Calculations on hexagonal CdIn₂GeO₆ (P-6m2) (at 10 GPa) with MACE-MPA-0 (machine-learned potential) yield a V/N of 12.6 Å^3/atom.

Calculations on tetragonal Pb₃Zr₃In₂N₂ (P-4m2) with PBEsol yield a V/N of 22.3 Å^3/atom.

Calculations on monoclinic PdNi₃GeSi₃ (Pm) (+1% biaxial strain in the (100) plane) with PBEsol yield a V/N of 13.0 Å^3/atom.

Calculations on Sb2WO6 (Aea2) with LDA yield a V/N of 13.1 Å^3/atom. In experiments on Sb2WO6 (P-1), the volume is 14.04 Å³/atom (295 K, diffraction).

With PBEsol, we obtain for hexagonal ordered In₀.₅Ga₀.₅N (P-6m2) a V/N of 13.1 Å^3/atom.

With PBE+D3, we obtain for 2H delafossite CuAlO₂ a V/N of 10.1 Å^3/atom. Experimentally, it has a volume of 9.99 Å³/atom (diffraction).

Calculations on rhombohedral Bi₂Te₂S (R3m) with RPBE+D3 yield a V/N of 32.0 Å^3/atom. Experiment gives Bi2Te2S (R-3m) a volume of 32.29 Å³/atom (diffraction).

Calculations on ReAsF (P-6m2) (at 1 GPa) with PBE+D3(BJ) yield a V/N of 14.5 Å^3/atom.

Calculations on RbGaF4 (I-4m2) with PBE yield a V/N of 19.2 Å^3/atom.

Calculations on rhombohedral InGaAl₃N₅ (R3m) (-2% biaxial strain in the (0001) plane) with MACE-MPA-0 (machine-learned potential) yield a V/N of 11.4 Å^3/atom.

With GFN1-xTB (tight binding), we obtain for rhombohedral Al₈P₇N (R3m) a V/N of 20.4 Å^3/atom.

Calculations on orthorhombic ordered GeS₀.₅Se₀.₅ (Amm2) with LDA yield a V/N of 19.7 Å^3/atom.

With PBE+D3(BJ), we obtain for tetragonal HgF₂ (P4₂/mnm) a V/N of 17.5 Å^3/atom. Measurements on HgF2 (Fm-3m) find a volume of 14.17 Å³/atom (diffraction).

Calculations on InGaTe2 (P-6m2) with PBE+D3(BJ) yield a V/N of 32.5 Å^3/atom.

With PBEsol, we obtain for Sc2O3 (P-3m1) a V/N of 10.8 Å^3/atom. In the lab, Sc2O3 (Ia-3) shows a volume of 11.92 Å³/atom (diffraction).

With PBEsol, we obtain for trigonal GeSi₂C₂Sn (P3m1) (+2.4% biaxial strain in the (0001) plane) a V/N of 16.0 Å^3/atom.

Calculations on Cu3Au-type Pt₃Sn with MS2 yield a V/N of 15.9 Å^3/atom. Measurements on it find a volume of 16.00 Å³/atom (diffraction).

Calculations on RhCo2Pt3 (P4/mmm) (+0.5% uniaxial strain along [100]) with PBE yield a V/N of 14.0 Å^3/atom.

Calculations on trigonal TiO₂ (P3₂21) (+0.8% biaxial strain in the (0001) plane) with PBE yield a V/N of 20.2 Å^3/atom. When unstrained TiO2 (P42/mnm) is measured, the volume is 10.41 Å³/atom (diffraction).

Calculations on hexagonal Ta₃V₇Si₆ (P-62m) with PBE yield a V/N of 14.1 Å^3/atom.

Calculations on orthorhombic BaFe₂As₄ (Fddd) with PBE yield a V/N of 21.6 Å^3/atom.

Calculations on NaCl-type AgI with LDA yield a V/N of 25.6 Å^3/atom. Measurements on AgI (P6mm) find a volume of 34.45 Å³/atom (diffraction).

Calculations on trigonal ordered In₀.₂₅Al₀.₇₅N (P3m1) with PBE+D3(BJ) yield a V/N of 11.7 Å^3/atom.

Calculations on orthorhombic GeSi₂O₆ (C222) with PBE+D3(BJ) yield a V/N of 14.7 Å^3/atom.

With PET-OMAD-S (machine-learned potential), we obtain for orthorhombic CdMg₃S₂Se₂ (Cmm2) (-0.75% biaxial strain in the (001) plane) a V/N of 24.7 Å^3/atom.

Calculations on tetragonal Cs₂SiCl₂F₄ (I4/mmm) (-0.5% biaxial strain in the (110) plane) with PET-MAD-S 1.6 (machine-learned potential) yield a V/N of 22.6 Å^3/atom.

Calculations on tetragonal Sr₂HfSnO₆ (P4/m) with PBEsol yield a V/N of 13.4 Å^3/atom.

With PW91, we obtain for CuAu-ordered Ga2SbAs (P-4m2) a V/N of 27.3 Å^3/atom.

Calculations on orthorhombic AlW₂ (Fmmm) with r2SCAN yield a V/N of 15.5 Å^3/atom.

With MACE-MPA-0 (machine-learned potential), we obtain for CdZnSeTe (R3m) (+2.4% biaxial strain in the (10-10) plane) a V/N of 30.8 Å^3/atom.

With PET-OMat-S (machine-learned potential), we obtain for cubic KW₂O₄ (Fd-3m) (at 3 GPa) a V/N of 15.1 Å^3/atom.

Calculations on orthorhombic Rb₃K₃Ag₂O₂ (Pmmm) with PBE+D4 yield a V/N of 33.2 Å^3/atom.